{"formula": "YFeB", "sg": "P4/nmm", "case": "+3% biaxial strain in the (001) plane", "xc": "PBEsol", "remark": "doubtful", "min. Y–1NN distance [Å]": 2.813, "longest Y bond length in the first coordination shell [Å]": 2.869}
{"formula": "Mo2AlCo5", "sg": "Amm2, orthorhombic", "xc": "SevenNet-l3i5 (machine-learned potential)", "isotropic shear modulus μ (Hill approximation) [GPa]": 45.73, "E_VRH [GPa]": 128.2, "Poisson's ratio from the Hill-averaged bulk and shear moduli": 0.402, "longitudinal sound speed in the polycrystalline material [km/s]": 5.628, "vt (polycrystal) [km/s]": 2.277, "θD from the mean sound velocity [K]": 334.5}
{"formula": "Co3Al3Si", "sg": "R-3m, rhombohedral", "xc": "PBEsol+SOC", "total magnetic moment per atom [μ_B/atom]": 0.1}
{"formula": "IrNi3Cu6Al2", "sg": "P3m1", "xc": "PBEsol", "formation energy [eV/atom]": -0.1}
{"formula": "Sc2MnZrO6", "sg": "R3", "xc": "PET-OMat-S (machine-learned potential)", "incompressibility [GPa]": 157}
{"formula": "CaNbNO2", "sg": "I4/mcm, tetragonal", "xc": "PBEsol", "hole conductivity effective mass (directional harmonic mean) [m₀]": 0.389}
{"formula": "Zr2TiCo2Si3", "sg": "Cmc21, orthorhombic", "case": "+2% biaxial strain in the (001) plane", "xc": "HISS", "calculated band gap Eg [eV]": 0.0}
{"formula": "PdCu2Te6", "sg": "P-31m, trigonal", "case": "+1.5% biaxial strain in the (0001) plane", "xc": "MACE-MPA-0 (machine-learned potential)", "volume per atom [Å^3/atom]": 25}
{"formula": "CdSnSi2O6", "sg": "R-3, rhombohedral", "xc": "r2SCAN+rVV10", "hole conductivity effective mass (directional harmonic mean) [m₀]": 0.847}
{"formula": "rhombohedral bismuth ferrite", "sg": "R3c, rhombohedral", "case": "+1% biaxial strain in the (11-20) plane", "xc": "WC", "maximum atom-resolved spin moment [μB]": 3.614, "experiment": "BiFeO3 (R3c): ordered moment 3.9 μB (for Fe, give or take 0.2, including the spin that spreads onto neighbouring oxygen, at 5 K, by inelastic neutron scattering, on a single crystal)"}
{"formula": "Ga3Se2S", "sg": "P3m1, trigonal", "xc": "PBEsol+D3(BJ)", "hole conductivity effective mass (directional harmonic mean) [m₀]": 0.226}
{"formula": "MgNi2Al", "sg": "P4/mmm, tetragonal", "xc": "LDA", "electronic DOS in a window of about ±0.2 eV centered on the Fermi energy [states/eV per atom]": 0.486, "mean carrier speed at the Fermi energy [10⁵ m/s]": 5.082, "isotropic shear modulus μ (Hill approximation) [GPa]": 61.67, "E_VRH [GPa]": 160.4, "stiffness matrix element C11 [GPa]": 183.9, "stiffness matrix element C12 [GPa]": 106.9}
{"formula": "cadmium tin arsenide", "sg": "Ama2, orthorhombic", "case": "-0.75% biaxial strain in the (001) plane", "xc": "r²SCAN", "calculated band gap Eg [eV]": 0.0, "experiment": "unstrained CdSnAs2 (I-42d): band gap 0.26 eV"}
{"formula": "strontium peroxide", "sg": "Pnma, orthorhombic", "case": "+1.5% biaxial strain in the (010) plane, other dimensions held", "xc": "r²SCAN", "remark": "doubtful: the k-points may have missed a band edge, or a crossing of bands", "electron effective mass m* [m₀]": 1.06}
{"formula": "Ag2Sn3GeTe6", "sg": "C2/m", "xc": "SOGGA", "electronic DOS in a window of about ±0.4 eV centered on the Fermi energy [states/eV per atom]": 0.355}
{"formula": "C4H16B5NO11", "sg": "P1, triclinic", "case": "+0.75% biaxial strain in the (001) plane", "xc": "HSE12", "calculated min. direct gap [eV]": 7.692}
{"formula": "NbSn2PtS8", "sg": "P2/m", "xc": "r2SCAN+D3(BJ)", "electronic DOS in a window of about ±0.4 eV centered on the Fermi energy [states/eV per atom]": 0.273}
{"formula": "RaMgSbH", "sg": "P3m1, trigonal", "xc": "r²SCAN", "volume per atom [Å^3/atom]": 27}
{"formula": "VMnCo6", "sg": "P-6m2, hexagonal", "xc": "r²SCAN", "lowest zone-center optical phonon frequency (negative if imaginary) [cm-1]": 163.8}
{"formula": "Pt3Mg", "sg": "I4/mmm, tetragonal", "xc": "MACE-MPA-0 (machine-learned potential)", "formation energy [eV/atom]": -0.5, "experiment": "Pt3Mg (Pm-3m): formation enthalpy -178 kJ/mol (powder, 298 K, solution calorimetry in tin)"}
{"formula": "MnAu9Ni2", "sg": "P4/mmm, tetragonal", "xc": "PBEsol", "volume per atom [Å^3/atom]": 16}
{"formula": "Pt3Ge", "sg": "I4/mcm, tetragonal", "case": "at 6 GPa", "xc": "vdW-DF-cx", "remark": "doubtful: the average over energy may be far from the value at the Fermi level itself, and can even change the other way", "electronic DOS in a window of about ±0.2 eV centered on the Fermi energy [states/eV per atom]": 0.253}
{"formula": "Ca4RhSn3", "sg": "Pmm2, orthorhombic", "xc": "SevenNet-l3i5 (machine-learned potential)", "formation energy [eV/atom]": -0.6}
{"formula": "Na2AgTlF6", "sg": "R3, rhombohedral", "case": "-3% biaxial strain in the (11-20) plane", "xc": "HSE06", "volume per atom [Å^3/atom]": 15}
{"formula": "ordered Hg0.4Zn0.6Te", "sg": "I-4m2, tetragonal", "case": "-1.5% biaxial strain in the (001) plane", "xc": "PBEsol", "volume per atom [Å^3/atom]": 30}
{"formula": "Cs5AgO2Te", "sg": "P4/mmm, tetragonal", "xc": "GAM", "incompressibility [GPa]": 15}
{"formula": "AgCuHgSnTe4", "sg": "I-4, tetragonal", "case": "-1.5% uniaxial strain along [100]", "xc": "PBEsol0", "remark": "doubtful: the run may have ended in a false, metastable or unconverged electronic or spin state", "calculated band gap Eg [eV]": 0.2}
{"formula": "VIrRhCo", "sg": "Pmmm, orthorhombic", "xc": "AM05", "formation energy [eV/atom]": -0.4}
{"formula": "Al5NP2As2", "sg": "R3m", "xc": "LDA", "formation energy [eV/atom]": -0.6}
{"formula": "Pt6InGe", "sg": "Fmmm", "xc": "WC", "remark": "doubtful: it includes the strain energy of another functional's geometry", "formation energy [eV/atom]": -0.2}
{"formula": "Co2IrNi3Ga2", "sg": "P-4m2, tetragonal", "xc": "PBEsol", "remark": "doubtful", "magnetocrystalline anisotropy energy (MAE, easy axis positive) [meV atom⁻¹]": -0.086}
{"formula": "Cu2In5", "sg": "C2/m, monoclinic", "xc": "PBEsol", "lowest zone-center optical phonon frequency (negative if imaginary) [cm-1]": 17.77}